Computed values

When Hf2TaC (P4/nmm) is calculated with r2SCAN, the volume is 16.6 Å³ per atom.

We ran r2SCAN on the (100) surface of Sm6Fe2Ga (Immm) and found that its work function is 2.79 eV.

When CoNbP (Pnma) is calculated with r2SCAN, the magnetic moment is 0.25 μB per atom.

When GaSiSb (I4$_{1}$md) is calculated with r²SCAN+rVV10, the density is 4.77 g/cm³, the energy above competing phases is 134 meV/atom and the cohesive energy is 3.55 eV/atom.

We ran r2SCAN on LaTiVO6 (P-1) and found that its volume is 14.1 Å³ per atom.

We ran r²SCAN+rVV10 on ZrVSbO7 (Pnma) and found that its volume is 14.4 Å³ per atom.

We ran PBEsol+DMFT at 600 K with a fixed double counting, paramagnetic on Pt$_{3}$Co$_{2}$Fe (Cmmm) (double counting: fixed, bands: pbesol, kelvin: 600) and found that its paramagnet's gap by DMFT is 0.0 eV, its paramagnet's largest lasting local moment along one axis by DMFT is 2.75 μB and its largest instantaneous local moment along one axis by DMFT is 2.93 μB.

We ran r2SCAN on ScZn$_{3}$N$_{3}$ (R-3) and found that its volume is 11.5 Å³ per atom.

When FeNb$_{4}$Sc$_{3}$C$_{8}$ (R-3m) (double counting: fixed, bands: r2scan, kelvin: 600) is calculated with r²SCAN+DMFT at 600 K with a fixed double counting, paramagnetic, the paramagnet's gap by DMFT is 0.0 eV, the mass enhancement by DMFT is 1.34, the electronic heat capacity coefficient γ by DMFT, per formula unit is 19.8 mJ/(mol K²), the paramagnet's largest lasting local moment along one axis by DMFT is 0.54 μB and the largest instantaneous local moment along one axis by DMFT is 1.69 μB.

When V$_{2}$PdZnO$_{6}$ (P2/m) is calculated with r²SCAN+U, the theoretical band gap is 0.00 eV.

When SiO$_{2}$(21-31) (R-3) is calculated with r²SCAN+rVV10, the ionization energy is 8.69 eV. When SiO2 (amorphous) is measured, the ionisation energy is 9.4 eV.

When Cu$_{7}$O$_{3}$ (Pmmm) is calculated with r2SCAN (remark: the magnetic order is undecided), the largest atomic moment is 0.61 μB, the magnetisation is 0.01 T, the size of the spin polarisation at Fermi level is 3 % and the lead of parallel spins over the best other order is -30 meV per magnetic atom.

We ran r2SCAN on Al$_{2}$SiO$_{5}$(10-1) (C2/c) and found that its ionization energy is 7.28 eV.

When ZrFeP (P-62m) (j: 0.41, double counting: fixed, bands: pbesol, kelvin: 600) is calculated with PBEsol+DMFT at 600 K with J = 0.41 eV and a fixed double counting, paramagnetic, the paramagnet's gap by DMFT is 0.0 eV, the mass enhancement by DMFT is 1.70, the electronic heat capacity coefficient γ by DMFT, per formula unit is 23.2 mJ/(mol K²), the paramagnet's largest lasting local moment along one axis by DMFT is 0.61 μB and the largest instantaneous local moment along one axis by DMFT is 1.69 μB.

When Sc$_{2}$CoSe$_{4}$ (Fd-3m) is calculated with r²SCAN+rVV10, the formation energy is -1.46 eV per atom.

We ran r2SCAN on TaInF$_{3}$ (P-1) and found that its magnetic moment is 0.00 μB per atom.

When Ga$_{3}$La$_{5}$Ba (Pnma) is calculated with r2SCAN, the volume is 30.6 Å³ per atom.

When AgSc2O2(PO4) (Pna21) is calculated with r²SCAN+rVV10, the volume is 11.6 Å³ per atom.

When Fe$_{3}$H (P4/nmm) is calculated with r2SCAN, the volume is 9.3 Å³ per atom.

When Mo$_{2}$La$_{2}$O$_{7}$ (Fd-3m) (j: 0.2, double counting: following, bands: r2scan, kelvin: 600) is calculated with r²SCAN+DMFT at 600 K with J = 0.2 eV, the magnetic ions' share of the states at the poorer edge of the gap by DMFT, taken as 0 if there is no gap or a wide band sets it is 0.00 %.

We ran r²SCAN+U on HgSc5Cr5F30 (P1) (remark: the magnetic order is undecided) and found that its largest atomic moment is 2.40 μB, its magnetisation is 0.06 T and its lead of parallel spins over the best other order is -3 meV per magnetic atom.

When Be6Al2O9 (P-31m) is calculated with r2SCAN, the formation energy is -3.02 eV per atom.

When RhScP (P-62m) is calculated with r2SCAN, the magnetic moment is 0.00 μB per atom.

When MgB$_{4}$ (Pnma) is calculated with r2SCAN, the density is 2.53 g/cm³, the energy above competing phases is -7 meV/atom and the cohesive energy is 5.47 eV/atom. Experiment gives it a density of 2.495 g/cm³ (pycnometry).

We ran r²SCAN+rVV10 on ScSbS3 (R-3) and found that its magnetic moment is 0.00 μB per atom.

When AlFe$_{2}$B$_{2}$ MAB phase (double counting: fixed, bands: r2scan, kelvin: 600) is calculated with r²SCAN+DMFT at 600 K with a fixed double counting, paramagnetic, the paramagnet's gap by DMFT is 0.0 eV. Experimentally, AlFe2B2 (Cmmm) has a band gap of 0 eV (metallic, no gap).

When NbFeNiAs (Cmcm) is calculated with r²SCAN+rVV10, the formation energy is -0.38 eV per atom.

We ran r2SCAN on Zn$_{3}$GeO$_{5}$ (Pca2$_{1}$) and found that its density is 5.14 g/cm³, its energy above competing phases is 42 meV/atom and its cohesive energy is 4.19 eV/atom.

We ran r2SCAN on TcVO$_{4}$ (I4$_{1}$md) and found that its volume is 10.4 Å³ per atom.

When ZnFeInO4 (P4122) is calculated with r²SCAN+U, the largest atomic moment is 3.83 μB, the magnetisation is 0.00 T and the lead of parallel spins over the best other order is -23 meV per magnetic atom.

When Pb$_{3}$Cu$_{3}$P$_{4}$O$_{16}$ (C2/c) is calculated with r²SCAN+rVV10, the formation energy is -1.91 eV per atom.

When V$_{4}$ZnO$_{9}$ (P4/n) is calculated with r²SCAN+U, the volume is 12.1 Å³ per atom.